DFT results

crystal & space group & case & functional & remark & atomic volume [Å³ per atom] & experiment \\
\hline
NiAuSn8 & C222 & -1% biaxial strain in the (001) plane & DFT (PBE) & - & 24.9 & - \\
InAl₂N₃ & P3m1 & uniaxial strain ∥ [11̄00]: -3% & PET-MAD-S 1.6+D3(BJ) (machine-learned potential) & - & 11.8 & - \\
rutile tin dioxide & P4₂/mnm & uniaxial strain ∥ [001]: +3% & DFT (PBE) & - & 12.7 & unstrained SnO2 (P42/mnm): volume = 11.91 Å³/atom (diffraction) \\
Na₈CrO₆ & P6₃cm & - & PBE+U & - & 14.9 & - \\
Li₂Eu₂Fe₁₅ & R3̄m & - & PBE+U & - & 13.9 & - \\
VPt2Se4Te2 & P-3m1 & at 6 GPa & PBE+D3(BJ) & - & 20.0 & - \\
RuNi₂Si₆ & P3̄m1 & - & LAK & - & 13.8 & - \\
K₂BiSbF₁₂ & Cmmm & - & PBE+D3(BJ) & - & 17.9 & - \\
ordered Sn₀.₁Ge₀.₉ & Imm2 & under 6 GPa & PET-OMAD-S (machine-learned potential) & - & 22.0 & - \\
PtPd₂NiSi₄ & Pm & ε_biax = +1.5% in the (001) plane & DFT (PBEsol) & - & 14.2 & - \\
ordered Ge₀.₇₅Si₀.₂₅ & R3m & - & DFT (PBE) & - & 22.8 & - \\
TiGeO₄ & Cmmm & ε_biax = -2% in the (100) plane & PET-MAD-S 1.6 (machine-learned potential) & - & 9.6 & - \\
Fe₃Ni₅ & Pm & - & EAM (force field) & - & 11.2 & - \\
WTi₂VO₈ & Pmmm & - & SevenNet-0 (machine-learned potential) & doubtful: it relaxed to a cell whose proportions differ from the given one's by over 8% & 11.1 & - \\
Si₂GeO₆ & C2 & ε_biax = +2.25% in the (001) plane & rigid-ion Morse (force field) & - & 14.3 & - \\
BaZnO₂ (barium zincate) & P3₁21 & ε_biax = +1.5% in the (0001) plane & CHGNet 0.3.0 (machine-learned potential) & - & 17.8 & unstrained BaZnO2 (P3121): volume = 17.00 Å³/atom (diffraction) \\
Co & Fm-3m & +0.5% biaxial strain in the (110) plane & MACE-MPA-0 (machine-learned potential) & - & 11.0 & unstrained Co (Fm-3m): volume = 11.13 Å³/atom (diffraction) \\
wurtzite gallium arsenide & P6₃mc & - & DFT (PBE) & - & 23.7 & GaAs (F-43m): volume = 22.59 Å³/atom (diffraction) \\
RuPdSi₄ & R3̄m & - & PET-OMat-S (machine-learned potential) & - & 15.7 & - \\
ScTaO₄ (scandium tantalate) & P4̄m2 & - & DFT (PBEsol) & - & 10.4 & - \\
ordered Si₀.₅Ge₀.₅ & Pmma & - & PW91 & - & 22.1 & - \\
Mg5Cd3Te8 & P222 & - & PET-MAD-S 1.6 (machine-learned potential) & - & 34.2 & - \\
CdPbH₃F₃ & Pmmm & - & DFT (PBE) & - & 19.1 & - \\
ordered MgSn₀.₅Si₀.₅N₂ & I4̄ & uniaxial strain ∥ [001]: +1.6% & DFT-LDA & - & 12.0 & - \\
ordered NiGe₀.₅Si₀.₅ & P2₁ & ε_biax = -2% in the (001) plane & DFT (PBEsol) & - & 11.8 & - \\
Ta2WMoC4 & Amm2 & +3% biaxial strain in the (010) plane & PET-OMat-S (machine-learned potential) & - & 11.5 & - \\
Ge₃Sb₂S₃Te₃ & Cm & ε_biax = -1.5% in the (100) plane & SevenNet-l3i5 (machine-learned potential) & - & 28.1 & - \\
CsCl-type lithium auride & Pm3̄m & ε_biax = +1% in the (111) plane & PW91 & - & 15.7 & - \\
TiC₂O₆ & C222 & - & PBE+U & - & 11.7 & - \\
MgSeO₄ (magnesium selenate) & Cmcm & ε_biax = +3% in the (001) plane & PET-MAD-S 1.6 (machine-learned potential) & - & 12.6 & - \\
double perovskite Ca₂TiSiO₆ & - & ε_biax = +3% in the (001) plane & r2SCAN+D3(BJ) & - & 10.5 & unstrained Ca2TiSiO6 (Fm-3m): volume = 10.17 Å³/atom (diffraction) \\
Bi₄Sn & I4/mmm & - & MACE-MPA-0 (machine-learned potential) & - & 31.2 & - \\